DFT results

hybrid DFT (HSE06) gives the (100) face of LuPb2 (#139) (11.5 Å film) a work function Φ of 3.50 eV.
mBEEF predicts that the (101) face of LaTi2Ga4 (#139) (12.7 Å film) has a density of states N(E) averaged over approximately E_F ± 0.2 eV of 0.898 states/eV per atom.
Measurements on undoped AgAlSe2 (I-42d) find a band gap of 2.55 eV. DFT (PBEsol) gives Na substituting for Ag in chalcopyrite AgAlSe2 (I-42d) (1 in 10) a calculated largest energy gap near the Fermi level of 1.171 eV and a calculated electronic gap between occupied and empty levels of 1.171 eV.
DFT-LDA predicts that a neutral Rb vacancy in CsRbNa2Se2 (P4mm) (24-atom cell, from the pure elements) (remark: doubtful: it includes the strain energy of another functional's geometry) has an E_form of 2.92 eV.
DFT (PBEsol) predicts that Pt substituting for Cu (Pt(Cu)) in TiWNiCu (#99) (1 in 8) (remark: doubtful) has a M_tot per cell of 0.000 μB.
r²SCAN+rVV10+SOC gives ordered NbMoS3.5Se0.5 (#6) a density of states N(E) averaged over approximately E_F ± 0.4 eV of 0.485 states/eV per atom.
MVS predicts that a neutral Sb monovacancy (V(Sb)) in ordered InAs0.6Sb0.4 (#12) (30-atom cell) (remark: doubtful: the run may have ended in a false, metastable or unconverged electronic or spin state) has a density of states N(E) averaged over approximately E_F ± 0.4 eV of 0.283 states/eV per atom.
r²SCAN+D3(BJ)-ATM predicts that a neutral Ta monovacancy (V(Ta)) in a sheet of PtTa2Se6 (27-atom cell) (remark: doubtful) has a work function Φ of 5.25 eV.
DFT (r2SCAN) predicts that a neutral Se self-interstitial (Se(i)) in Ag3VSe4 (#215) (32-atom cell) has a displacement d_max of the most displaced host atom of 0.843 Å.
Experiment gives Cu2MnGeS4 (Pmn21) an ordered moment of 4.3 μB (for Mn, neutron diffraction). AM05 predicts that Cu2MnGeS4 (I-42m) has a maximum local spin moment of 4.280 μB.
DFT (PBEsol) predicts that N substituting for S (site 2 of 3) in Cu3AsS4 (Pmn21) (1 in 16) has a density of states N(E) averaged over approximately E_F ± 0.4 eV of 0.311 states/eV per atom.
SevenNet-l3i5 (machine-learned potential) gives ordered Sr0.5Ca0.5F (#166) a second-order elastic constant C44 of 20.20 GPa and a Poisson's ratio (Voigt–Reuss–Hill average) of 0.229.
DFT (PBEsol) predicts that NiAl6 (R-3) has a V/N of 14.8 Å³/atom.
DFT-LDA predicts that the (100) face of MnIr2Co (#119) (7.3 Å film) has a total magnetic moment per atom of 0.72 μ_B/atom.
DFT (PBEsol) gives CaY2ZrP4 (#10) a density of states N(E) averaged over approximately E_F ± 0.4 eV of 0.178 states/eV per atom.
MACE-MPA-0 (machine-learned potential) gives PdNi5Se8 (#216) a compression modulus of 91 GPa.
vdW-DF-C09 predicts that the (110) face of Sr2P2O7 (#12) (11.4 Å film) has an electron affinity of 0.57 eV.
hybrid DFT (HSE06) gives In substituting for Al (In(Al)) (next to 6 Al and 6 Cu) in NiCu2Al2 (#160) (1 in 14) a ΔE_sub of 1.00 eV.
DFT (PBEsol) predicts that neutral C at an interstitial site (C(i)) in Hf3PtCu2Zn3 (#157) (27-atom cell) has a density of states N(E) averaged over approximately E_F ± 0.4 eV of 0.596 states/eV per atom.
r²SCAN+SOC predicts that the (100) face of Ba2Sr3Pd (#71) (4.4 Å film) has a work function Φ of 2.48 eV.
BEEF-vdW predicts that Zn substituting for Ti (Zn(Ti)) in Ti2Ag (#139) (1 in 18) (remark: doubtful: it includes the strain energy of another functional's geometry) has a ΔE_sub of 0.08 eV.
BEEF-vdW predicts that SrAu2P (#119) has a compression modulus of 61 GPa.
DFT (PBEsol) gives Si substituting for As (Si(As)) in wurtzite InAs (#186) (6.25% Si) (remark: doubtful) a M_tot per cell of 0.208 μB and a maximum local spin moment of 0.027 μB.
PET-MAD-S 1.6 (machine-learned potential) gives B4P2AsSb (#8) a ΔE_f of -0.12 eV atom⁻¹.
HISS gives the (110) surface of TiTa2Ru5Al2 (P4/mmm) (8.7 Å film) a work function Φ of 4.70 eV.
PET-MAD-S 1.6 (machine-learned potential) predicts that PtGeTe (#29) has a G_VRH of 63.54 GPa, a Hill-averaged Young's modulus of 160.3 GPa, a Poisson's ratio (Voigt–Reuss–Hill average) of 0.261, a polycrystalline longitudinal elastic wave velocity v_l of 4.335 km s⁻¹, a S-wave velocity of the polycrystalline material of 2.464 km s⁻¹ and a Debye temperature from elastic wave velocities of 296.0 K.
hybrid DFT (HSE06) gives the (311) surface of NiSi2 (Fm-3m) (19.5 Å film) (remark: doubtful: it includes the strain energy of another functional's geometry) a surface energy γ of 1.32 J m-2.
MS1 gives the (010) surface of Ag2TeS2Se (Cmc21) (12.6 Å film) (remark: doubtful: it includes the strain energy of another functional's geometry) a surface energy γ of -0.03 J m-2.
DFT (r2SCAN) predicts that Ti substituting for Cd (Ti(Cd)) in zinc-blende CdSe (#216) (1 in 16) has an a of 6.127 Å, an average distance from the impurity site to the 4 nearest atoms of 2.582 Å and a volumetric strain based on volume per atom of -0.310 %.
DFT (r2SCAN) gives the (110) face of MgSO4 (#141) (7.0 Å film) a surface energy γ of 0.55 J m-2.
hybrid DFT (HSE06) predicts that the (010) surface of RbAgH2Br4 (I222) (4.0 Å film) has a calculated minimum vertical band gap of 4.814 eV.
DFT-LDA gives the (110) face of WCo2Al (#123) (3.8 Å film) (remark: doubtful: it includes the strain energy of another functional's geometry) a surface energy γ of 3.06 J m-2.